Calculated properties

orthorhombic Ti2WHfSi4 [Pmm2] by MS2 -> near-Fermi-level density of states (DOS, window half-width ≈ 0.2 eV) 0.514 states/eV per atom
Hf2Ti2Al3 [P6/mmm] by LDA -> calculated band gap 0.00 eV
LuZrTi2P2 [I4mm], -1.5% biaxial strain in the (001) plane by HSE06 -> near-Fermi-level density of states (DOS, window half-width ≈ 0.2 eV) 0.436 states/eV per atom, strain energy 7.424 meV atom⁻¹, direction-averaged in-plane stress σip (positive for tension) -4.889 GPa
tetragonal BiZnCa [I4/mmm] by PET-OMAD-S (machine-learned potential) (remark: without LO-TO splitting) -> highest phonon wavenumber at q = 0 (without LO–TO splitting) 183 cm-1
hexagonal MoSiB4 [P6/mmm] by MACE-MPA-0 (machine-learned potential) -> enthalpy of formation 0.11 eV atom⁻¹
orthorhombic Mo2NbSi6 [C222] by PBEsol -> V/N 13.6 Å3/atom
monoclinic Pb2HgI4 [C2/m] by r2SCAN -> maximum zone-centre vibrational frequency of the computational cell 113.9 cm-1
WPd2 [I4/mmm] by optB88-vdW -> near-Fermi-level density of states (DOS, window half-width ≈ 0.2 eV) 0.713 states/eV per atom, Fermi velocity averaged over the Fermi surface 1.909 10⁵ m/s
cubic FeCrTa2 [Fm-3m], (001)-plane biaxial strain: +3% by r2SCAN+rVV10 -> near-Fermi-level density of states (DOS, window half-width ≈ 0.2 eV) 0.309 states/eV per atom, Fermi velocity averaged over the Fermi surface 3.688 10⁵ m/s, strain energy 40.90 meV atom⁻¹, direction-averaged in-plane stress σip (positive for tension) 14.62 GPa
rhombohedral Ga4InP2As3 [R3m], 3 GPa by r2SCAN (remark: without LO-TO splitting) -> highest phonon wavenumber at q = 0 (without LO–TO splitting) 391 cm-1
SrGa4O7 [C2/c] by vdW-DF2 -> V/N 15.5 Å3/atom [lab value: volume 14.11 Å³/atom (diffraction)]
monoclinic AlGaIn2As3P [Cm], (001)-plane biaxial strain: -1% by HSE06 -> calculated direct band gap 1.306 eV, strain energy 1.935 meV atom⁻¹, direction-averaged in-plane stress σip (positive for tension) -1.260 GPa